Computed values

With r2SCAN, we obtain for CePtSn [P-62m] a D_calc of 10.81 g/cm³, a ΔE vs. competing phases of -87 meV/atom, a cohesive energy per atom of 5.42 eV/atom and a density of states at the Fermi level of 0.32 per eV per atom. Calculations on FeCrBr4 [P2/c] with r²SCAN+U+rVV10 yield a maximum atomic magnetic moment μ_max of 3.61 μB, a saturation magnetization of 0.00 T and a FM stabilisation energy against the most favourable competing order of -8.4 meV per magnetic atom. Calculations on TiV2B4C [P63/mmc] with r2SCAN yield a calculated energy gap of 0.0 eV. With PBE, we obtain for silver(I) tetrafluoroborate [I41/a] an atomic volume of 13 A^3/atom. As measured, AgBF4 (Pnma) has a volume of 12.09 Å³/atom (diffraction). Calculations on Mn4Pt3Sb4 [P-43m] with PBE yield a D_calc of 9.46 g/cm³, a ΔE vs. competing phases of 137 meV/atom, a cohesive energy per atom of 4.11 eV/atom and a density of states at the Fermi level of 0.39 per eV per atom. Calculations on Rb2Te2 [Immm] with r²SCAN+rVV10 yield a magnetization M of 0.0 μB per atom. With r²SCAN+rVV10, we obtain for Na2B3 [I4/mmm] an atomic volume of 12 A^3/atom. Calculations on NiPt [R-3m] with PBE yield a maximum atomic magnetic moment μ_max of 0.82 μB, a saturation magnetization of 0.44 T, an absolute spin polarisation at the Fermi level of 72 % and a FM stabilisation energy against the most favourable competing order of 56 meV per magnetic atom. When Ni0.5Pt0.5 (alloy, Fm-3m) is measured, the ordered moment is 0.28 μB (for Ni, magnetic diffuse neutron scattering). When NiPt (disordered, Fm-3m) is measured, the saturation moment per atom is 0.25 μB (disordered, vibrating sample magnetometer). With r²SCAN+rVV10, we obtain for PtAuSe3 [P2/m] a D_calc of 8.59 g/cm³, a ΔE vs. competing phases of 34 meV/atom, a cohesive energy per atom of 3.88 eV/atom and a density of states at the Fermi level of 0.02 per eV per atom. With r2SCAN, we obtain for Th3PaO8 [R-3m] a maximum atomic magnetic moment μ_max of 0.70 μB. With r²SCAN+U, we obtain for CoBO3 [R-3c] a degree of spin polarisation of a current flowing in the best direction of 0.0 %, a largest altermagnetic band splitting of 0.00 eV and an average altermagnetic (AM) splitting of opposite-spin bands of 0.000 eV. With HSE06, we obtain for Tl2SnTe2 [P1] a calculated energy gap of 0.7 eV.